Simulation summary

| Formula | Space group | Method | Remark | Result | experiment |
|---|---|---|---|---|---|
| hexagonal manganese arsenide | - | r2SCAN+D3 | - | m_spin(Mn) 3.67 μB; m_spin(As) 0.17 μB | ordered moment 3.3 μB (for Mn, 4 K, neutron diffraction), ordered moment 0.23 μB (NiAs type, for As, antiparallel to Mn moment, ferromagnetic state, neutron diffraction) |
| rutile MnF2 | P42/mnm | vdW-DF3-opt2 | - | m_spin(Mn) 4.13 μB | ordered moment 5 μB (rutile, for Mn) |
| pyrite-type MnSe2 | Pa-3 | B3LYP | - | m_spin(Mn) 4.48 μB | ordered moment 5 μB (pyrite, for Mn) |
| Mn₅Si₃O₁₂ garnet | - | PBE+D3 | D3 may have made this false | m_spin(Mn) 4.27 μB | - |
| Mn₃B₄ | Immm, orthorhombic | PBEsol | - | m_spin(Mn) 1.51 μB | ordered moment 0.44 μB (powder, for Mn, Mn at 4(g) site, neutron diffraction) |
| cubic Cs₂KMnF₆ | - | rVV10 | - | m_spin(Mn) 3.15 μB | - |
| sursassite Mn₂Al₃Si₃O₁₁(OH)₃ | - | vdW-DF2 | - | m_spin(Mn) 4.22 μB | - |
| Cu₂MnIn | Fm-3m, cubic | RPBE | - | m_spin(Mn) 3.78 μB | - |
| Mn₂ZnAs₂ | P-3m1, trigonal | BEEF-vdW | - | m_spin(Mn) 3.47 μB | - |
| full-Heusler Pd₂MnSn | - | SCAN | - | m_spin(Mn) 4.20 μB | ordered moment 4.23 μB (for Mn, magnetic and neutron diffraction study) |
| perovskite sodium manganese trifluoride | - | PBE0 | - | m_spin(Mn) 4.26 μB | - |
| manganese phosphorus trisulfide (MnPS₃) | C2/m, monoclinic | OFR2 | - | m_spin(Mn) 4.20 μB | ordered moment 4.43 μB (monoclinic layered, antiferromagnetic, for Mn, neutron powder diffraction) |
| Be₃Mn₄Si₃O₁₂S | P-43n, cubic | r2SCAN+U | - | m_spin(Mn) 4.11 μB | - |
| D8₈ Mn₅Si₃ | - | RPBE | - | m_spin(Mn) 2.85 μB | ordered moment 2.3 μB (for Mn, the largest of the sites' moments) |
| spinel manganese ferrite | Fd-3m, cubic | vdW-DF2 | - | m_spin(Mn) 3.13 μB; m_spin(Fe) 3.61 μB | ordered moment 4.6 μB (spinel, for Mn, 4.2 K, tetrahedral A-site average, about 81% Mn, rest Fe, neutron diffraction), ordered moment 4.6 μB (spinel, powder, for Fe, 4.2 K, mean over octahedral B site, mostly Fe, some Mn, neutron diffraction) |
| full-Heusler Mn₂VAl | - | r2SCAN+rVV10 | - | m_spin(Mn) 3.25 μB; m_spin(V) 1.98 μB | ordered moment 1.5 μB (for Mn, give or take 0.3, by neutron diffraction), ordered moment 0.9 μB (for V, by neutron diffraction) |